Ba2Mn2OSe2F2 (I4/mmm) was studied in r²SCAN, where its modulus of elasticity in shear equals 33.5 GPa, its Young's modulus equals 85.7 GPa, its Poisson's ratio ν equals 0.28, its density ρ equals 5.54 g/cm^3, its bulk modulus B equals 62.2 GPa and its universal anisotropy index A^U equals 0.46.
Rh<sub>2</sub>O<sub>2</sub>F<sub>3</sub> (C2/c, no. 15) was studied in r²SCAN, where its modulus of elasticity in shear equals 61.8 GPa, its Young's modulus equals 161 GPa, its Poisson's ratio ν equals 0.30, its density ρ equals 6.37 g/cm^3, its bulk modulus B equals 137 GPa and its universal anisotropy index A^U equals 1.3.
Ca<sub>5</sub>Ir (Pnma, no. 62) was studied in r²SCAN, where its modulus of elasticity in shear equals 15.5 GPa, its Young's modulus equals 38.7 GPa, its Poisson's ratio ν equals 0.25, its density ρ equals 3.19 g/cm^3, its bulk modulus B equals 24.9 GPa and its universal anisotropy index A^U equals 0.43.
LaNbN<sub>2</sub> (Pnma, no. 62) was studied in r²SCAN, where its modulus of elasticity in shear equals 109 GPa, its Young's modulus equals 277 GPa, its Poisson's ratio ν equals 0.26, its density ρ equals 7.64 g/cm^3, its bulk modulus B equals 193 GPa and its universal anisotropy index A^U equals 0.14.
CsPrP4O12 (P21) was studied in r²SCAN, where its modulus of elasticity in shear equals 27.7 GPa, its Young's modulus equals 69.9 GPa, its Poisson's ratio ν equals 0.26, its density ρ equals 3.35 g/cm^3, its bulk modulus B equals 48.3 GPa and its universal anisotropy index A^U equals 0.24.
LaMoPO (P4/nmm, no. 129) was studied in r²SCAN, where its modulus of elasticity in shear equals 45.0 GPa, its Young's modulus equals 119 GPa, its Poisson's ratio ν equals 0.32, its density ρ equals 6.49 g/cm^3, its bulk modulus B equals 111 GPa and its universal anisotropy index A^U equals 1.3.
Within r²SCAN, HoSeF (Pnma) is found to have a modulus of elasticity in shear of 31.3 GPa, a Young's modulus of 83.5 GPa, a Poisson's ratio ν of 0.33, a density ρ of 6.93 g/cm^3, a bulk modulus B of 82.8 GPa and a universal anisotropy index A^U of 0.88.
ordered VW<sub>0.25</sub>Mo<sub>0.75</sub> (Pmmm, no. 47) was studied in r²SCAN, where its modulus of elasticity in shear equals 66.2 GPa, its Young's modulus equals 182 GPa, its Poisson's ratio ν equals 0.37, its density ρ equals 9.79 g/cm^3, its bulk modulus B equals 242 GPa and its universal anisotropy index A^U equals 1.2.
Within r²SCAN, ThB<sub>2</sub>O<sub>5</sub> (C2/c, no. 15) is found to have a modulus of elasticity in shear of 37.5 GPa, a Young's modulus of 96.7 GPa, a Poisson's ratio ν of 0.29, a density ρ of 5.45 g/cm^3, a bulk modulus B of 63.5 GPa and a universal anisotropy index A^U of 6.4. In the lab, ThB2O5 (monoclinic, C2/m) shows a density of 5.53 g/cm³.
Within r²SCAN, V<sub>2</sub>Rh<sub>3</sub>Pd (Cmmm, no. 65) is found to have a modulus of elasticity in shear of 118 GPa, a Young's modulus of 304 GPa, a Poisson's ratio ν of 0.29, a density ρ of 10.5 g/cm^3, a bulk modulus B of 242 GPa and a universal anisotropy index A^U of 0.49.
Within r2SCAN+rVV10, Sb<sub>2</sub>Se<sub>3</sub> (P2<sub>1</sub>/m, no. 11) is found to have a modulus of elasticity in shear of 12.6 GPa, a Young's modulus of 32.8 GPa, a Poisson's ratio ν of 0.30, a density ρ of 5.65 g/cm^3, a bulk modulus B of 24.2 GPa and a universal anisotropy index A^U of 6.0. In experiments on Sb2Se3 (Pnma), the bulk modulus is 30 GPa (powder, pressure-volume equation of state). In experiments on Sb2Se3 (orthorhombic, Pnma), the density is 5.89 g/cm³ (single crystal, 293 K).
AgIn(SeO<sub>4</sub>)<sub>2</sub> (C2/m, no. 12) was studied in r²SCAN, where its modulus of elasticity in shear equals 20.5 GPa, its Young's modulus equals 52.4 GPa, its Poisson's ratio ν equals 0.28, its density ρ equals 4.82 g/cm^3, its bulk modulus B equals 28.6 GPa and its universal anisotropy index A^U equals 2.1.
MoSi2-type Au2Al (I4/mmm) was studied in r²SCAN, where its modulus of elasticity in shear equals 30.2 GPa, its Young's modulus equals 84.8 GPa, its Poisson's ratio ν equals 0.41, its density ρ equals 14.2 g/cm^3, its bulk modulus B equals 148 GPa and its universal anisotropy index A^U equals 1.5.
ScGa (Cmmm, no. 65) was studied in r²SCAN, where its modulus of elasticity in shear equals 46.6 GPa, its Young's modulus equals 118 GPa, its Poisson's ratio ν equals 0.27, its density ρ equals 5.12 g/cm^3, its bulk modulus B equals 84.5 GPa and its universal anisotropy index A^U equals 1.0.
Within r²SCAN, Ca<sub>3</sub>Cu<sub>2</sub>Ge<sub>4</sub> (C2/m, no. 12) is found to have a modulus of elasticity in shear of 41.3 GPa, a Young's modulus of 102 GPa, a Poisson's ratio ν of 0.24, a density ρ of 4.91 g/cm^3, a bulk modulus B of 65.1 GPa and a universal anisotropy index A^U of 0.43.
SrPd2AuGe (P4/nmm) was studied in r²SCAN, where its modulus of elasticity in shear equals 40.9 GPa, its Young's modulus equals 107 GPa, its Poisson's ratio ν equals 0.31, its density ρ equals 9.35 g/cm^3, its bulk modulus B equals 93.1 GPa and its universal anisotropy index A^U equals 0.27.